O2-LiCoO₂(112̄0) slab, t_film = 4.2 Å
functional: PBE+U
ionization energy: 4.62 eV

Au₂O₃ (gold oxide) (Fdd2), (010) facet, t_film = 9.6 Å
functional: PBEsol
ionization energy: 6.54 eV

NaInF4 (R-3m), (11-20) surface, 3.9 Å film
functional: HSE06@PBE
ionization energy: 10.24 eV

In2SeS (R3m), sheet, 4 layers
functional: PBE+D3(BJ)
remark: doubtful
ionization energy: 5.93 eV

In₃AsSb₂(100) slab (I4̄m2), t_film = 6.8 Å
functional: HSE06+D3(BJ)
ionization energy: 4.99 eV

beta-CuCl(101̄0) slab, t_film = 9.9 Å
functional: PBE
remark: doubtful: the cells may differ in a second way, such as a distortion that only some of them made, so their differences needn't come from the stated change
ionization energy: 5.44 eV

BTaO4 (I41/amd), (110) surface, 13.2 Å film
functional: r2SCAN
ionization energy: 8.36 eV

LiF, (001) film, about 10 Å thick, with Na for the outermost Li
functional: MS2
ionization energy: 6.52 eV

Ca2Cl3Br (P-6m2), (11-20) surface, 7.1 Å film
functional: PBEsol
ionization energy: 6.34 eV

ZrSn₂Se₃S₃, 2D form
functional: WC
remark: doubtful
ionization energy: 6.23 eV

InGa₂Sb₃ (indium gallium antimonide) (I4̄m2), (100) facet, t_film = 4.4 Å
functional: HSE06
ionization energy: 5.15 eV

MgS (magnesium sulfide), film, in (001) orientation,, about 10 Å thick, with cadmium in place of the outermost magnesium
functional: r2SCAN
ionization energy: 4.98 eV

KInS₂ (potassium indium sulfide) (R3̄m), (112̄0) facet, t_film = 5.9 Å
functional: PBEsol
ionization energy: 4.44 eV

orthorhombic GeS (Pnma), sheet, 2 layers
functional: LDA+SOC
ionization energy: 5.11 eV
measured: GeS (orthorhombic layered, Pnma): ionisation energy = 5.74 eV (XPS)

Ge₂N₂O(010) slab (Cmc2₁), t_film = 5.8 Å
functional: LDA
ionization energy: 6.71 eV

ordered Mg₀.₅Cd₀.₅Cl₂ (P2/c), 2D form, 1-layer
functional: PBE+D3(BJ)
ionization energy: 7.96 eV